DFT results

Q: What does PET-OMat-S (machine-learned potential) give for Ta2W3 (Fmmm)?
A: The cell volume per atom is 16.9 Å3/atom.

As measured, unstrained Sr5Al9 (R-3m) has a = 5.881, c = 35.71 Å (diffraction).
Q: What does GGA-PBE give for Sr5Al9 (R-3m) (+2% biaxial strain in the (0001) plane)?
A: The cell parameter a is 5.983 Å, the unit-cell edge length c is 35.44 Å, the mass per unit volume is 3.087 g cm⁻³, the average distance from each atom to its closest neighbor is 2.982 Å, the smallest first-neighbour distance of aluminum is 2.717 Å and the maximum first-shell Al–neighbour separation r_max is 3.487 Å.

Experiment gives NiTiSb (F-43m) a volume of 16.87 Å³/atom (diffraction).
Task: estimate the DFT-LDA result for NiTiSb (F-43m, cubic).
Answer: cell volume per atom 16.3 Å3/atom

Q: What does GGA-PBEsol give for Co₈Si₃Ge (Pm, monoclinic)?
A: The smallest first-neighbour distance of germanium is 2.312 Å and the maximum first-shell Ge–neighbour separation r_max is 2.567 Å.

Task: estimate the PET-MAD-S 1.6 (machine-learned potential) result for GaAl2N3 (Cm).
Answer: formation enthalpy -1.32 eV/atom

Task: estimate the rev-vdW-DF2 result for Re2O4Cl5 (P1) (+1.5% biaxial strain in the (001) plane, other dimensions held).
Answer: maximum local spin moment 0.708 Bohr magnetons, E(ε) − E(0) 0.107 meV per atom and half-trace of the in-plane stress tensor (compression negative) 0.329 GPa

Q: What does GGA-PBE give for NbZrCN (Pmm2, orthorhombic)?
A: The cell volume per atom is 12.1 Å3/atom.

Task: estimate the PBE+D3(BJ) result for MoW₃Se₂Te₆ (Pm, monoclinic).
Answer: cell volume per atom 23.6 Å3/atom

Q: What does GGA-PBE give for Ti₂CaSrO₆ (P4/mmm, tetragonal)?
A: The cell volume per atom is 12.0 Å3/atom.

Task: estimate the PET-OMat-S (machine-learned potential) result for LaSi2 (P4132).
Answer: cell volume per atom 22.2 Å3/atom

Task: estimate the PET-MAD-S 1.6 (machine-learned potential) result for ZnGeN₂ (P3m1, trigonal).
Answer: total energy with respect to the Pna21 structure 196.5 meV per atom

Q: What does r²SCAN give for Ti₂Zr₂CN₃ (R-3m, rhombohedral) ((0001) plane strained biaxially by -0.75%)?
A: The near-Fermi-level density of states (DOS, window half-width ≈ 0.2 eV) is 0.322 states/eV per atom, the E(ε) − E(0) is 2.082 meV per atom and the half-trace of the in-plane stress tensor (compression negative) is -3.861 GPa.

Q: What does r²SCAN give for arsenopyrite (FeAsS) ((001) plane strained biaxially by -1.5%)?
A: The E(ε) − E(0) is 8.327 meV per atom and the half-trace of the in-plane stress tensor (compression negative) is -6.423 GPa.

Task: estimate the DFT-LDA result for In₂AsSb (P-4m2, tetragonal).
Answer: Voigt–Reuss–Hill shear modulus 22.90 GPa, aggregate Young's modulus Y (VRH) 59.91 GPa, elastic constant C11 86.09 GPa, elastic constant C12 28.72 GPa, elastic constant C13 41.76 GPa and elastic constant C33 72.00 GPa

When unstrained AgMg (Pm-3m) is measured, the volume is 17.64 Å³/atom (diffraction).
Q: What does r²SCAN give for B2 AgMg (uniaxial strain ε = +3% along [110])?
A: The cell volume per atom is 18.2 Å3/atom.

Q: What does GFN1-xTB (tight binding) give for Ti₅ZrN₆ (C2/m, monoclinic) (uniaxial strain ε = -1.2% along [100])?
A: The E(ε) − E(0) is 1.159 meV per atom and the axial stress under uniaxial loading (tensile positive) is -3.757 GPa.